{"compound": "cubic Cs2NaAlF6", "system": "+2% biaxial strain in the (001) plane, other dimensions held", "method": "DFT (r2SCAN)", "remark": "without LO-TO splitting", "highest-frequency Γ mode without LO–TO splitting [cm^-1]": 522}
{"compound": "monoclinic K2CaTiS4", "space_group": "P2/m, No. 10", "method": "hybrid DFT (HSE06)", "remark": "without LO-TO splitting", "highest-frequency Γ mode without LO–TO splitting [cm^-1]": 320}
{"compound": "Cs2BiOF5", "space_group": "I4mm", "method": "DFT-PBEsol", "electron effective mass [m₀]": 1.23}
{"compound": "rhombohedral BaNi3", "space_group": "R-3m, No. 166", "system": "-1% uniaxial strain along [0001]", "method": "r2SCAN+rVV10", "DOS near EF (about ±0.2 eV) [states/eV per atom]": 0.790, "average Fermi velocity [10⁵ m/s]": 3.200, "E(ε) − E(0) [meV per atom]": 0.737, "uniaxial tensile stress (negative in compression) [GPa]": -1.286}
{"compound": "4H-GaSe", "method": "r2SCAN0", "theoretical band gap Eg [eV]": 2.7, "experimental value": "GaSe (P63mc): band gap 3.5 eV (film, 1 layer, 77 K, scanning tunnelling spectroscopy)"}
{"compound": "Ba4Tl3InBi2As2", "space_group": "Cm", "method": "DFT-PBEsol", "remark": "doubtful", "total (electronic + ionic) dielectric constant": 20}
{"compound": "BaCuAs", "space_group": "P-6m2", "method": "PET-OMat-S (machine-learned potential)", "formation energy from the elements [eV atom⁻¹]": -0.7}
{"compound": "TiRuAuSn", "space_group": "I-4m2", "method": "DFT-PBEsol", "orientation-averaged ρλ product [10⁻¹⁶ Ω m²]": 12.73, "(ρλ)_ab [10⁻¹⁶ Ω m²]": 11.08, "c-axis resistivity–mean free path product [10⁻¹⁶ Ω m²]": 18.11, "Hill-averaged Poisson ratio": 0.386, "longitudinal sound speed in the polycrystalline material [km s⁻¹]": 4.496, "transverse sound velocity vt of the polycrystalline aggregate [km s⁻¹]": 1.935}
{"compound": "cubic Rb3TeF", "space_group": "Pm-3m, No. 221", "method": "r2SCAN+D3(BJ)-ATM", "average ε∞": 3.439, "mean long-wavelength refractive index": 1.854, "refractive index difference ne − no": 0.000}
{"compound": "La6Al3Ga2Ge", "space_group": "C2", "method": "DFT-PBEsol", "formation energy from the elements [eV atom⁻¹]": -0.5}
{"compound": "Nb4InGaC2", "space_group": "P-6m2", "method": "hybrid DFT (HSE06)", "DOS near EF (about ±0.2 eV) [states/eV per atom]": 0.359}
{"compound": "SrMg2P2O8", "space_group": "R-3", "method": "PBEsol+D3(BJ)", "formation energy from the elements [eV atom⁻¹]": -2.8}
{"compound": "Hf3W3Ge2Si", "space_group": "P-62m", "system": "on the lattice of Ti3W3Ge2Si", "method": "DFT-PBEsol", "DOS near EF (about ±0.2 eV) [states/eV per atom]": 0.820}
{"compound": "tetragonal Li2BaSbP", "space_group": "I4mm, No. 107", "method": "DFT (r2SCAN)", "remark": "doubtful: the gap is so narrow that the bands may be inverted", "directionally averaged hole effective mass (harmonic mean) [m₀]": 0.380}
{"compound": "cubic HfRuRhGa", "space_group": "F-43m, No. 216", "system": "+3% biaxial strain in the (001) plane", "method": "SCAN", "DOS near EF (about ±0.2 eV) [states/eV per atom]": 0.106, "E(ε) − E(0) [meV per atom]": 33.79, "⟨σ∥⟩ (tension positive) [GPa]": 11.54}
{"compound": "rhombohedral Ga4NP2Sb", "space_group": "R3m, No. 160", "method": "hybrid DFT (HSE06)", "theoretical band gap Eg [eV]": 0.0}